First-principles data

HSE12 run on Ti4CuGaC2 (P-6m2, No. 187) finished: average DOS within approximately ±0.2 eV of the Fermi level = 0.493 states/eV per atom
GGA-PBEsol run on Ta2W2Mo (I4mm), +2% uniaxial strain along [100] finished: average volume per atom = 16.4 Å³ per atom
r²SCAN run on CoPtGeSi (Pmc21) finished: ΔEf = -0.43 eV atom⁻¹
r²SCAN run on ZnSe (P6_222, No. 180) finished: theoretical E_gap = 1.32 eV; vs lab value: ZnSe (F-43m): band gap 2.7 eV (p-type)
HSE run on MgHgS2 (Pmn21) finished: average volume per atom = 24.2 Å³ per atom
GGA-PBEsol run on La2CdCu (P4/mmm, No. 123) finished: average DOS within approximately ±0.2 eV of the Fermi level = 1.004 states/eV per atom, average vF = 3.433 10⁵ m/s, Hill-averaged shear modulus GH = 17.15 GPa, Young's modulus E in the Hill approximation = 46.51 GPa, elastic stiffness c11 = 66.06 GPa, elastic stiffness c12 = 48.94 GPa
GW (G0W0@PBEsol) run on Ba2AlTaO6 (Fm-3m, No. 225), under 10 GPa pressure finished: theoretical E_gap = 5.38 eV
GFN1-xTB (tight binding) run on ordered Sn0.25Si0.75 (P3m1, No. 156), +1.5% (0001) biaxial strain finished: average volume per atom = 24.6 Å³ per atom
AM05 run on Cu (Fm-3m), -1% uniaxial strain along [001] finished: average DOS within approximately ±0.2 eV of the Fermi level = 0.295 states/eV per atom, average vF = 11.00 10⁵ m/s, isotropically averaged Drude plasma energy = 9.145 eV, Drude ħω_p (ab-plane component) = 9.146 eV, ωp ∥ c = 9.143 eV, product of resistivity and electron mean free path, averaged over directions = 6.502 10⁻¹⁶ Ω m²; vs lab value: unstrained Cu (Fm-3m): plasma energy 8.76 eV (Drude fit to optical data), plasma energy 9.3 eV (bulk), plasma energy 8.4 eV (300 K, infrared Drude fit)
SevenNet-l3i5+D3(BJ) (machine-learned potential) run on IrSF (P3m1, No. 156) finished: ΔEf = -0.64 eV atom⁻¹
r²SCAN run on ordered Hf0.5Ti0.5SiS4 (I-4m2, No. 119) finished: ΔEf = -1.05 eV atom⁻¹
GGA-PBEsol run on ordered Mg0.5Zn0.5Se (P3m1, No. 156) finished: ΔEf = -0.92 eV atom⁻¹
PET-OMAD-S (machine-learned potential) run on Al6P5As (Pmm2, No. 25) finished: Debye temperature from elastic constants = 480.1 K
r²SCAN run on Ni2CuSn (I4/mmm), -2% biaxial strain in the (001) plane finished: average DOS within approximately ±0.2 eV of the Fermi level = 0.464 states/eV per atom, average vF = 5.822 10⁵ m/s, strain energy = 2.863 meV per atom, average in-plane stress (tensile positive) = -2.757 GPa
HLE16 run on Ba2HfS4 (I4/mmm) finished: orientationally averaged electronic relative permittivity εr,∞ = 5.699, long-wavelength refractive index n∞ averaged over polarisation directions = 2.387
HSE12s run on ordered Ga0.25In0.75As (P-3m1, No. 164) finished: theoretical E_gap = 0.00 eV; vs lab value: Ga0.25In0.75As (alloy, F-43m): band gap 0.57 eV (12 K, band-to-band photoluminescence peak)
r²SCAN run on NiCu7 (Fm-3m, No. 225), constrained to the PdCu7 lattice finished: average DOS within approximately ±0.2 eV of the Fermi level = 0.320 states/eV per atom, largest atomic spin magnetic moment = 0.000 μB
DD-r2SCANH run on chalcopyrite MgSiP2 (I-42d), +2% uniaxial strain along [110] finished: theoretical smallest direct gap = 2.125 eV; vs lab value: unstrained MgSiP2 (chalcopyrite, I-42d): band gap 2.03 eV (298 K, pseudodirect, E perpendicular to c, photoconductivity)
HSE06+D3(BJ) run on TiMo3S4Te4 (P3m1, No. 156), uniaxially strained by -0.5% along [11-20] finished: theoretical E_gap = 0.00 eV
SCAN+rVV10 run on MgS (Pmmn, No. 59) finished: theoretical smallest direct gap = 3.990 eV
PET-OMAD-S (machine-learned potential) run on Ge2ZnS2Te (P3m1), on the lattice of Ge2SnS2Te (remark: without LO-TO splitting) finished: ω_max(Γ) = 261 cm-1
HSE run on RbAsCl3F (P1) finished: minimum optical phonon frequency ω_min at the Γ point (imaginary modes negative) = 39.10 cm-1
PBEsol+D3(BJ)-ATM run on MgHfIrGa (F-43m, No. 216) finished: elastic stiffness c44 = 120.2 GPa, Voigt-Reuss-Hill Poisson ratio ν_VRH = 0.342
HSE run on GaAl2Sb3 (P3m1, No. 156), under 8 GPa pressure finished: theoretical E_gap = 1.48 eV
rev-vdW-DF2 run on K2CdSiSe4 (I-4, No. 82) finished: ΔEf = -0.85 eV atom⁻¹
r2SCAN+D3(BJ)-ATM run on Rb3Na2I5 (Immm) finished: ΔEf = -1.79 eV atom⁻¹
GGA-PBEsol run on Lu4NO3 (Pm-3m), on the lattice of Sc4NO3 finished: electron-phonon resistivity at 300 K = 8.8 uOhm cm
r2SCAN+D3(BJ) run on LaIrH6 (R-3m), +2.4% biaxial strain in the (11-20) plane, other dimensions held (remark: without LO-TO splitting) finished: ω_max(Γ) = 2144 cm-1
r2SCAN+D3(BJ) run on AuGaSSe (Cm, No. 8) finished: average DOS within approximately ±0.2 eV of the Fermi level = 0.179 states/eV per atom
r2SCAN+rVV10 run on Ni2InSn (P-6m2, No. 187) finished: average volume per atom = 16.9 Å³ per atom
GGA-PBEsol run on Fr3CsBr4F4 (Amm2) finished: ΔEf = -1.86 eV atom⁻¹
GGA-PBEsol run on PdPbF6 (R-3, No. 148) (remark: doubtful: two programs disagree under PBEsol) finished: average volume per atom = 16.2 Å³ per atom